DFT results

ordered Ga0.75Al0.25N (No. 6) | optB86b-vdW | calculated smallest direct gap 2.450 eV [experiment: Ga0.75Al0.25N (alloy, P63mc): band gap 3.95 eV (film, 106 nm, 300 K, spectroscopic ellipsometry)]
ordered Ge0.2Si0.8 (No. 160) | PBEsol | calculated smallest direct gap 1.220 eV
sphalerite (zinc sulfide) | PBEsol | calculated smallest direct gap 2.087 eV [experiment: band gap 3.6 eV (sphalerite, at Γ)]
ZrSiC2 (No. 160), uniaxially strained by +1.5% along [0001] | GLLB-SC | calculated smallest direct gap 2.007 eV
Pb3Se2Te (No. 164), ε_biax = -1.5% in the (0001) plane | PBEsol (remark: doubtful: the gap is so narrow that the bands may be crossed or inverted) | calculated smallest direct gap 0.266 eV
SiO2 (P6322) | WC | calculated smallest direct gap 5.595 eV [experiment: SiO2 (P42/mnm): optical gap 8.75 eV (single crystal, 290 K, optical absorption threshold)]
KCuTiN2 (No. 115), ε_biax = -0.5% in the (001) plane | GW (G₀W₀@LDA) | calculated smallest direct gap 2.144 eV
In3ScO6 (No. 146) | PBEsol | calculated smallest direct gap 2.029 eV
zinc blende Si0.5Ge0.5 | GW (G₀W₀@PBE) | calculated smallest direct gap 2.337 eV
arsenic telluride, 2D form | PBE+D3(BJ) | calculated smallest direct gap 0.879 eV
2H-silver aluminate | WC | calculated smallest direct gap 2.492 eV
CdZn2Sc2O6 (No. 160) | PBEsol | calculated smallest direct gap 1.213 eV
MoWO6 (Amm2), +0.8% biaxial strain in the (001) plane | PBEsol (remark: doubtful) | calculated smallest direct gap 1.327 eV
ordered Zr0.5Ti0.5O2 (No. 11), at 6 GPa | PBE | calculated smallest direct gap 3.017 eV [experiment: Zr0.5Ti0.5O2 (alloy, Pbcn) at ambient pressure: band gap 3.65 eV (diffuse reflectance at room temperature)]
ordered Ge0.5Si0.5O2 (No. 65) | GW (G₀W₀@PBE) | calculated smallest direct gap 5.566 eV
ordered Sn0.125Si0.375Ge0.5 (No. 215), ε_biax = -2.25% in the (111) plane | B3PW91 | calculated smallest direct gap 1.179 eV